Calculated properties

Crystal & Symmetry & System & Theory & Remark & Result & lab value \\
\hline
BeCu2Cl4 & I-42m & - & GFN1-xTB (tight binding) & - & average electron effective mass 0.39 m_0 & - \\
FeCo$_{2}$Al$_{3}$ & P4/mmm & (101) slab, t$_{film}$ = 5.4 Å & r2SCAN meta-GGA & - & surface energy σ 2.27 J/m2 & - \\
AgSnMnTe$_{3}$ & P2$_{1}$/m & - & r2SCAN meta-GGA & - & net magnetic moment μ 0.67 μB/atom & - \\
HfZrTa2Se8 & Cm & Sb substituting for Se (site 6 of 8), 1 in 16 & r2SCAN+rVV10 & - & substitution energy 1.88 eV & - \\
stannite Cu2CdSiTe4 & I-42m & Mn substituting for Cu, 1 in 8 & r2SCAN meta-GGA & - & unit-cell parameter a 6.187 Å; unit-cell parameter c 11.92 Å; average distance from the impurity site to the 4 nearest atoms 2.690 Å; atomic volume change ΔΩ/Ω$_{0}$ 1.789 % & - \\
ScNiC$_{2}$ & - & (100)-cut slab, ≈8 Å thick, Ni → Co substitution at the outermost Ni sites & DFT (PBEsol) & - & density of states within about 0.2 eV of the Fermi energy 0.494 states/eV per atom & - \\
YFeB & P4/nmm & (100) slab, t$_{film}$ = 12.3 Å & HSE06 hybrid DFT & - & net magnetic moment μ 0.64 μB/atom & - \\
Zr2ZnAl & - & (010) film, about 8 Å thick (on the ordered crystal's own axes), with Sn for the outermost Al & DFT (PBEsol) & - & workfunction 3.49 eV & - \\
Co2B & I4/mmm & - & DFT (PBEsol) & - & average volume per atom 9.1 Å3/atom & Co2B (I4/mcm): volume = 8.85 Å³/atom (diffraction) \\
TaSe$_{2}$ & C2/m & - & DFT-LDA & doubtful: it includes the strain energy of another functional's geometry & formation enthalpy -0.81 eV/atom & - \\
Ta$_{3}$NbNi$_{16}$Al$_{4}$ & P-43m & - & DFT (PBEsol) & - & calculated E$_{g}$ 0.00 eV & - \\
SnGe$_{11}$ & R3 & - & r2SCAN+SOC & - & density of states within about 0.4 eV of the Fermi energy 0.040 states/eV per atom & - \\
Zr$_{3}$Nb$_{2}$N$_{5}$ & C2/m & (110) slab, t$_{film}$ = 12.0 Å & DFT (PBEsol) & - & workfunction 3.51 eV & - \\
MnBeSe$_{2}$ & P-4m2 & - & SCAN & - & net magnetic moment μ 1.25 μB/atom & - \\
Ti4GeC2P & P-6m2 & neutral C interstitial, 32-atom cell, from the pure elements & r2SCAN+D3(BJ) & - & ΔE$_{f}$ 2.06 eV & - \\
La2MnIr3 & R-3m & Ru substituting for Ir, 1 in 12 & r2SCAN meta-GGA & - & unit-cell parameter a 5.649 Å; unit-cell parameter c 12.43 Å; average distance from the impurity site to the 12 nearest atoms 2.961 Å; atomic volume change ΔΩ/Ω$_{0}$ -0.061 % & - \\
Ba$_{2}$LaTaO$_{6}$ & R-3 & Y$_\text{Ba}$, substituted fraction x = 1/8 & HSE06 hybrid DFT & - & calculated largest energy gap near the Fermi level 5.063 eV; calculated gap between the highest occupied and lowest unoccupied levels 0.000 eV & - \\
LaRhPF & P4/nmm & (100) slab, t$_{film}$ = 7.8 Å & HSE06 hybrid DFT & doubtful: it includes the strain energy of another functional's geometry & surface energy σ 1.01 J/m2 & - \\
LaAuGe & - & (11-20)-cut slab, ca. 9 Å thick, in the ordered crystal's own setting, outermost Au sites occupied by Ag & HISS & - & workfunction 3.48 eV & - \\
Ga$_{2}$Al$_{4}$AsSb$_{5}$ & P3m1 & Pb$_\text{Al}$ (site 2 of 4), substituted fraction x = 1/16 & SevenNet-l3i5 (machine-learned potential) & - & substitution energy 0.72 eV & - \\
HgZn4STe4 & R3m & - & HISS+SOC & - & calculated lowest direct band-gap energy E$_{dir}$ 0.647 eV; directionally averaged hole effective mass (harmonic mean) 0.204 m_0 & - \\
InB$_{2}$P$_{2}$As & P3m1 & Sb$_\text{As}$, substituted fraction x = 1/4 & HSE06 hybrid DFT & - & substitution energy 0.76 eV & - \\
Ta$_{3}$Nb$_{2}$C$_{2}$N$_{3}$ & P3m1 & Ru$_\text{Ta}$ (site 1 of 3), substituted fraction x = 1/12 & PET-OMat-S (machine-learned potential) & - & substitution energy 2.16 eV & - \\
Ti$_{3}$Mo$_{2}$Ni & P4/mmm & neutral V$_\text{Mo}$, 24-atom cell, μ$_{i}$ = μ$_{i}$(pure element) & r2SCAN meta-GGA & - & ΔE$_{f}$ 1.91 eV & - \\
CaScSb & I4/mmm & - & SevenNet-0 (machine-learned potential) & - & average volume per atom 27.2 Å3/atom & - \\
Sr2CuO3 & Immm & Pt substituting for Cu, 1 in 5 & HSE06 hybrid DFT & - & density of states within about 0.4 eV of the Fermi energy 0.052 states/eV per atom & - \\
La$_{5}$P$_{4}$Sb & C2/m & - & r2SCAN meta-GGA & - & density of states within about 0.4 eV of the Fermi energy 0.121 states/eV per atom & - \\
Ba$_{2}$TbNbO$_{6}$ & I4/m & - & DFT (PBEsol) & - & maximum spin magnetic moment on a single atom 5.792 μ_B & - \\
PbAt$_{2}$ & R-3m & nanosheet, 2 layers thick & r2SCAN+rVV10 & - & energy of cleavage 0.22 J/m2 & - \\
Ti$_{2}$Rh & I4/mmm & In$_\text{Rh}$, 11.1% In-doped & HSE06 hybrid DFT & - & density of states within about 0.4 eV of the Fermi energy 0.405 states/eV per atom & - \\
HfZrGa$_{2}$ & I-4m2 & (100) slab, t$_{film}$ = 9.6 Å & HSE06 hybrid DFT & - & density of states within about 0.2 eV of the Fermi energy 0.563 states/eV per atom & - \\
RhZn$_{15}$ & P312 & neutral B$_\text{i}$, 48-atom supercell & r2SCAN meta-GGA & - & largest displacement of a host atom 0.234 Å & - \\